First-principles data

LiAlI4 (I-4), -1.5% biaxial strain in the (100) plane, other dimensions held by r²SCAN (remark: without LO-TO splitting) => maximum zone-center phonon frequency (no LO-TO splitting) 338 cm-1
r-BN (R3m), -2% uniaxial strain along [11-20] by r²SCAN+rVV10 (remark: without LO-TO splitting) => maximum zone-center phonon frequency (no LO-TO splitting) 1421 cm-1; vs lab value: unstrained BN (rhombohedral, ABC stacking, R3m): highest zone-centre phonon 1366 cm⁻¹ (powder, Raman spectroscopy)
Hf3SeS (Cmcm) by r²SCAN (remark: without LO-TO splitting) => maximum zone-center phonon frequency (no LO-TO splitting) 288 cm-1
rutile TiO2 (P42/mnm) by MACE-MPA-0 (machine-learned potential) (remark: without LO-TO splitting) => maximum zone-center phonon frequency (no LO-TO splitting) 761 cm-1; vs lab value: highest zone-centre phonon 826 cm⁻¹ (rutile, B2g, highest Raman-active mode)
Al3BN2P2 (P-4m2), at p = 4 GPa by GGA-PBEsol (remark: without LO-TO splitting) => maximum zone-center phonon frequency (no LO-TO splitting) 733 cm-1
WMnFeAl (F-43m), +1% biaxial strain in the (001) plane by r²SCAN (remark: without LO-TO splitting) => maximum zone-center phonon frequency (no LO-TO splitting) 363 cm-1
Mo3S3Se2Te (Cm) by HSE06+D3(BJ) (remark: without LO-TO splitting) => maximum zone-center phonon frequency (no LO-TO splitting) 454 cm-1
Ba2ZrTiN4 (P4mm), +1.2% biaxial strain parallel to (001) by DFT-LDA (remark: without LO-TO splitting) => maximum zone-center phonon frequency (no LO-TO splitting) 787 cm-1
fluorite-type PtAl2 (Fm-3m), +3.38% shear strain between [001] and [110] by GGA-PBEsol (remark: without LO-TO splitting) => maximum zone-center phonon frequency (no LO-TO splitting) 299 cm-1
Sr2AlNbO6 (I4/m) by GGA-PBEsol (remark: without LO-TO splitting) => maximum zone-center phonon frequency (no LO-TO splitting) 836 cm-1
CaClI (C2/m), +3% uniaxial strain along [001] by SevenNet-l3i5+D3(BJ) (machine-learned potential) (remark: without LO-TO splitting) => maximum zone-center phonon frequency (no LO-TO splitting) 223 cm-1
SiO2 (Pna21) by GGA-PBEsol (remark: without LO-TO splitting) => maximum zone-center phonon frequency (no LO-TO splitting) 1175 cm-1; vs lab value: SiO2 (rutile (stishovite), P42/mnm): highest zone-centre phonon 967 cm⁻¹ (Raman scattering)
Mg2Sc2MoWO8 (C2/m), at p = 10 GPa by GGA-PBEsol (remark: not the ground state; without LO-TO splitting) => maximum zone-center phonon frequency (no LO-TO splitting) 714 cm-1
Ge2STeSe2 (Cm), on the lattice of Si2STeSe2 by DFT-LDA (remark: without LO-TO splitting) => maximum zone-center phonon frequency (no LO-TO splitting) 397 cm-1
Pt2AgGa2 (P-3m1), using the Pt2ZnGa2 cell parameters by HSE (remark: without LO-TO splitting) => maximum zone-center phonon frequency (no LO-TO splitting) 224 cm-1
Sr2CaGaN3 (P4/mmm) by r²SCAN (remark: without LO-TO splitting) => maximum zone-center phonon frequency (no LO-TO splitting) 826 cm-1
Sb6GaP3As4 (R3m), using the In6GaP3As4 cell parameters by PET-OMat-S (machine-learned potential) (remark: without LO-TO splitting) => maximum zone-center phonon frequency (no LO-TO splitting) 218 cm-1
rock-salt InP, [111] axis strained uniaxially by -0.75% by DFT-LDA (remark: without LO-TO splitting) => maximum zone-center phonon frequency (no LO-TO splitting) 180 cm-1; vs lab value: unstrained InP (zinc blende (B3), F-43m): highest zone-centre phonon 306.9 cm⁻¹ (confocal micro-Raman)
RbK2ReO4 (I-4) by GGA-PBEsol (remark: without LO-TO splitting) => maximum zone-center phonon frequency (no LO-TO splitting) 852 cm-1
AgHSe (Aem2) by HSE06+D3(BJ) (remark: doubtful: it relaxed to a cell whose proportions differ from the given one's by over 8%; without LO-TO splitting) => maximum zone-center phonon frequency (no LO-TO splitting) 2365 cm-1
In2Al5P3As4 (R3m) by GGA-PBEsol (remark: without LO-TO splitting) => maximum zone-center phonon frequency (no LO-TO splitting) 446 cm-1
SrC2-I, -1.2% biaxial strain parallel to (110) by GGA-PBEsol (remark: without LO-TO splitting) => maximum zone-center phonon frequency (no LO-TO splitting) 1876 cm-1; vs lab value: unstrained SrC2 (I4/mmm): highest zone-centre phonon 1850 cm⁻¹ (powder)
MgSnO3 (P21/m), -1.5% biaxial strain parallel to (001) by rVV10 (remark: without LO-TO splitting) => maximum zone-center phonon frequency (no LO-TO splitting) 722 cm-1
HfZr3C4 (I4/mmm) by GGA-PBEsol (remark: without LO-TO splitting) => maximum zone-center phonon frequency (no LO-TO splitting) 608 cm-1
Ir5Tl (Cmmm) by PET-OMat-S (machine-learned potential) (remark: without LO-TO splitting) => maximum zone-center phonon frequency (no LO-TO splitting) 177 cm-1
gamma-Si3N4, +3% biaxial strain parallel to (111), zero out-of-plane strain by HSE (remark: without LO-TO splitting) => maximum zone-center phonon frequency (no LO-TO splitting) 925 cm-1; vs lab value: unstrained Si3N4 (P63/m): highest zone-centre phonon 1047 cm⁻¹ (Raman)
NaAg3ZrSe4 (P-43m) by HSE (remark: without LO-TO splitting) => maximum zone-center phonon frequency (no LO-TO splitting) 272 cm-1
chalcopyrite AgInTe2, -2.4% biaxial strain parallel to (100) by DFT-LDA (remark: without LO-TO splitting) => maximum zone-center phonon frequency (no LO-TO splitting) 180 cm-1; vs lab value: unstrained AgInTe2 (I-42d): highest zone-centre phonon 168 cm⁻¹ (far-infrared reflectivity)
LaYO3 (P3m1) by GGA-PBEsol (remark: without LO-TO splitting) => maximum zone-center phonon frequency (no LO-TO splitting) 492 cm-1
PdPb2 (I4/mcm) by r²SCAN (remark: without LO-TO splitting) => maximum zone-center phonon frequency (no LO-TO splitting) 136 cm-1
Ba2Li (I4/mcm), using the Ba2Zn cell parameters by GGA-PBEsol (remark: without LO-TO splitting) => maximum zone-center phonon frequency (no LO-TO splitting) 249 cm-1
WCu2Ag (P4/mmm) by GGA-PBEsol (remark: without LO-TO splitting) => maximum zone-center phonon frequency (no LO-TO splitting) 226 cm-1